DFT results

compound & space group & case & experiment & theory & result \\
\hline
LiZnAlS3 & Cc, No. 9 & - & - & DFT (r2SCAN) & volume 19.8 Å³ per atom \\
TiRuSi4 & F222, No. 22 & - & - & DFT (r2SCAN) & formation energy -0.43 eV per atom \\
NaMo3Tc3Te3Se5 & R3, No. 146 & - & - & r2SCAN+rVV10 & volume 22.2 Å³ per atom \\
Ta2CuC & P63/mmc & - & - & DFT (r2SCAN) & density 13.22 g/cm³; cohesive energy 7.15 eV/atom; states at Fermi level 0.517 per eV per atom \\
Ge3SiO8 & P3221 & - & - & hybrid DFT (HSE06) & calculated band gap 5.85 eV \\
zinc-blende InP & F-43m & no spin & InP (F-43m): formation enthalpy = -75 kJ/mol, or -0.39 eV/atom (298 K, thermochemical tables) & HSEsol & formation energy -0.32 eV per atom \\
(102) La2Si2As2P3H surface & P21, No. 4 & - & - & DFT-PBEsol & ionization potential 4.36 eV \\
TiW8Bi & P4/nmm, No. 129 & - & - & DFT (r2SCAN) & calculated band gap 0.00 eV \\
CdTe2 & P-421m, No. 113 & temperature: 300 & - & Boltzmann equation in PET-MAD, on a structure that the potential relaxed and DFT didn't & share of the lattice thermal conductivity that is tunnelling between modes at 300 K by the Boltzmann equation in a learned potential 3.83 %; share of the heat-carrying phonons' scattering that is by four-phonon collisions at 300 K by the Boltzmann equation in a learned potential 18.0 %; free path beyond which half of the heat is carried at 300 K by the Boltzmann equation in a learned potential 25.9 nm; lattice thermal conductivity along a at 300 K by the Boltzmann equation in a learned potential 1.22 W/(m K); lattice thermal conductivity along b at 300 K by the Boltzmann equation in a learned potential 1.22 W/(m K); lattice thermal conductivity along c at 300 K by the Boltzmann equation in a learned potential 0.56 W/(m K) \\
InGa18AlN20 & Pmm2 & temperature: 300, bands: hse06, carriers: holes, doping: 19 & - & phonons at Γ and the response to a field (r2SCAN) & static permittivity, as AMSET was given it 10.0; polar phonon's effective energy 89 meV \\
Ba6HfO8 & Fm-3m, No. 225 & - & - & hybrid DFT (HSE06) & calculated least direct gap 3.81 eV; calculated band gap with spin-orbit coupling 3.74 eV \\
TlFeO3 & Pnma & - & - & r2SCAN+U & largest atomic moment 3.96 μB; magnetisation 0.00 T; lead of parallel spins over the best other order -189 meV per magnetic atom \\